compound & space group & case & lab value & method & remark & result \\
\hline
MnTe (manganese telluride) & F-43m & - & - & optB88-vdW & not the ground state & net magnetic moment 2.4 μB per atom \\
MgTi2C & R-3m & - & - & PBEsol & - & resistivity times mean free path, ρλ (along c) 29.29 10⁻¹⁶ Ω m² \\
GeSi$_5$ & Cmc2$_1$ & - & - & r2SCAN & - & lattice constant a 3.855 Å; lattice constant b 10.77 Å; lattice constant c 12.73 Å; density 2.676 g/cm³; mean distance to the nearest neighbour 2.354 Å \\
Ti2Pt2S6TeSe & Cm & on the lattice of Sn2Pt2S6TeSe & - & rVV10 & without LO-TO splitting & highest zone-center phonon frequency 386 cm⁻¹ \\
BaCu$_2$O$_2$ & I4$_1$/amd & shear strain of +1.5% between the [100] and [001] directions & - & r2SCAN & - & energy relative to the unstrained cell 0.215 meV/atom; shear stress 0.279 GPa \\
NbW$_2$C$_2$N & Amm2 & - & - & HISS & - & volume 10 Å³ per atom \\
pyrite-type platinum diantimonide & - & -2.25% biaxial strain parallel to (001), zero out-of-plane strain & unstrained PtSb2 (Pa-3): highest zone-centre phonon 202 cm⁻¹ (single crystal, 295 K, far-infrared reflectivity) & r2SCAN & without LO-TO splitting & highest zone-center phonon frequency 214 cm⁻¹ \\
HfZr$_2$O & Cmmm & - & - & PBEsol & - & resistivity at 300 K 23 μΩ cm \\
ZrHf$_2$CuN & P4/mmm & - & - & mBEEF & - & volume 16 Å³ per atom \\
Ga$_5$AlSb$_5$As & P3m1 & - & - & r2SCAN & - & formation energy -0.3 eV per atom \\
YCdCu & I4mm & - & - & PBEsol & - & bulk modulus 75 GPa \\
V5Al & Cmmm & at 20 GPa & - & HISS & without LO-TO splitting & highest zone-center phonon frequency 452 cm⁻¹ \\